First-principles data

With HSE06, we obtain for Ti3MoSi4 [No. 47] ((001) biaxial strain, ε = -1.5%) a calculated band gap of 0.00 eV. With PET-OMat-S (machine-learned potential), we obtain for PbHg2S2Se [No. 36] (remark: without LO-TO splitting) a maximum zone-center phonon frequency (no LO-TO splitting) of 251 1/cm. Calculations on FeGa3 [No. 136] (shear strain of +6.75% between the [100] and [001] directions) with r²SCAN (remark: doubtful) yield a hole effective mass (harmonic mean over directions) of 0.811 mₑ. Experiment gives MnPd (P4/mmm) at ambient pressure a = 2.877, c = 3.585 Å (diffraction). With PBEsol, we obtain for MnPd [P4/mmm] (at 12 GPa) (remark: not the ground state; doubtful) a cell length a of 2.831 Å, a unit-cell parameter c of 3.373 Å and a first-shell Mn bond distance (max.) of 2.831 Å.